DFT results

compound  symmetry  system  theory  result  lab value
InGa2AsTe3  Cm  temperature: 300, bands: hse06, carriers: holes, doping: 19  r2SCAN's bands fitted to HSE06's (with spin-orbit coupling)  HSE06 band gap of the underlying bands, including spin–orbit coupling 1.26 eV  -
Ge2SeBr2  Pmn2_1  -  r2SCAN+rVV10  density 4.57 g/cm^3; energy above the lowest-energy combination of other phases 68 meV per atom; cohesive energy 3.12 eV/atom  -
RbN4Cl  P-4m2  -  r2SCAN+rVV10  magnetic moment per atom 0.0 μB per atom  -
SrCaPb  Pnma  -  r2SCAN meta-GGA  volume per atom 36 Å^3/atom  volume = 35.84 Å³/atom (diffraction)